DFT results

Formula  Symmetry  Case  Theory  Remark  Result
NbO2F  #9  -  r²SCAN+rVV10  -  electrons' distance to the next band at their edge 1.70 eV; holes' least distance to the next band, among the states near their edge 0.00 eV; hole mass in the lightest direction 2.12 mₑ; hole mass in the heaviest direction 7.10 mₑ; distance from the holes' edge to the other spin's 0.00 eV; holes' distance to the next band at their edge 0.26 eV
MgCdBr4  R-3m  ion: Mn2+  a hybrid's calculation of manganese's light (HSE06 ΔSCF on r²SCAN+U's structure, scaled to measurement)  -  energy of Mn²⁺'s emission 1.887 eV
Ba5P2O2  Ima2  -  HSE  -  calculated band gap 1.86 eV
rock-salt HfN  -  -  LDA  -  net magnetic moment 0.00 μB per atom
Sc3BO6  #62  -  r²SCAN+rVV10  -  net magnetic moment 0.00 μB per atom
ordered SbTe0.5S2.5 (100)  #63  -  r²SCAN+rVV10  perhaps lowered by a distortion  surface energy 0.20 J/m²
PdTeSe  P3m1  -  r²SCAN+rVV10  -  volume 22.0 Å³ per atom
Ti3Ru4Si  #166  element: Ru  r²SCAN, initial state alone  -  mean initial-state estimate of the Ru 3d5/2 binding energy 279.42 eV; range of the initial-state estimates of Ru 3d5/2 over the sites 0.09 eV
PbZrO3 (110)  #87  -  r²SCAN  -  ionization potential 5.31 eV
Cs2CaCl4  #139  -  HSE  -  scattering efficiency of the strongest Raman line above 50 cm⁻¹ in HSE06 12.9 10⁻⁹ per cm and steradian; scattering efficiency of all the Raman lines above 50 cm⁻¹, longitudinal ones aside, in HSE06 23.8 10⁻⁹ per cm and steradian; share of the strongest Raman line in the spectrum's area, in HSE06 54 %; highest vibration at Γ, without the longitudinal shift, in HSE06 262 cm⁻¹
spinel Y2MgTe4  -  -  r²SCAN  -  density 4.80 g/cm³; energy above competing phases 10 meV/atom; cohesive energy 4.23 eV/atom
CuPd5Se8 (100)  #216  -  r²SCAN  -  surface energy 0.57 J/m²
Sc3S (023)  #63  -  r²SCAN+rVV10  -  work function 3.54 eV
Ba3Y2O6  I4/mmm  -  a calculation of effective masses (r²SCAN on HSE06's structure, without spin-orbit coupling)  -  density-of-states mass of the electrons 2.29 mₑ; density-of-states mass of the holes 2.71 mₑ; mean hole mass 1.70 mₑ; electrons' least distance to the next band, among the states near their edge 1.89 eV; electron mass in the lightest direction 0.87 mₑ; distance from the electrons' edge to the other spin's 0.00 eV
ScMg2Ag  #216  -  r²SCAN  -  formation energy -0.15 eV per atom
K8Pb3ZnCl16  #12  -  DD-r²SCANH with spin-orbit coupling  -  calculated band gap 5.60 eV
CaNi2Fe(PO4)3  Imma  -  r²SCAN+U  -  density 3.79 g/cm³; energy above competing phases -7 meV/atom
V3Si2O8  Cmce  (111) surface  r²SCAN  -  surface energy 1.65 J/m²
HfBi4  P4/mcc  -  r²SCAN+rVV10  -  formation energy -0.01 eV per atom
Co2FeGe  #123  -  r²SCAN  -  bulk modulus 198 GPa
Y2C electride (10-17)  -  -  r²SCAN+D4  -  surface energy 1.08 J/m²
Sc5Cu2 (111)  #15  -  r²SCAN  -  surface energy 1.44 J/m²
BaPt2In5  #71  -  r²SCAN  -  density 9.34 g/cm³; energy above competing phases -8 meV/atom; cohesive energy 3.85 eV/atom; states at Fermi level 0.27 per eV per atom
Co16InSi15  #225  -  r²SCAN  -  largest atomic moment 0.96 μB; magnetisation 0.49 T; size of the spin polarisation at Fermi level 11 %; lead of parallel spins over the best other order 59 meV per magnetic atom
AgGe3Te4  #6  -  r²SCAN+rVV10  -  bulk modulus 46 GPa
Y4Te5S  C2/m  -  r²SCAN+rVV10  -  volume 32.4 Å³ per atom
delafossite YCuO2  #166  Fe at an interstitial site  r²SCAN  with one Cu atom pushed out of its site, with the framework broken  binding energy of one added Fe atom -2.42 eV
As4S5  P21/m  interstitial Cl  the study of a defect in DD-RSH-CAM (with r²SCAN+rVV10's lattice and size correction)  -  defect's donor level by DD-RSH-CAM, below the conduction-band bottom 1.49 eV; defect's acceptor level by DD-RSH-CAM, above the valence-band top 1.59 eV; defect's deepest level by DD-RSH-CAM, from the nearer band edge 1.49 eV
Zn2SnSiN4  #7  carriers: holes  HSE  -  hole mass in HSE06, in the lightest direction 0.75 mₑ; hole mass in HSE06, in the heaviest direction 1.55 mₑ; assured density-of-states mass of the holes in HSE06 0.94 mₑ; complexity factor of the holes in HSE06 1.0; assured complexity factor of the holes in HSE06 1.0; least vertical distance from the holes' band to the next, near its edge, in HSE06 0.07 eV
SrNi3Ge2 (11-20)  #194  ISPIN = 1  r²SCAN  -  work function 3.66 eV
CdBeSe2  I-42d  -  r²SCAN+rVV10  -  density 5.30 g/cm³; energy above competing phases 23 meV/atom; cohesive energy 3.47 eV/atom
Ag7Cu(P2O7)4  #5  -  r²SCAN  -  formation energy -1.59 eV per atom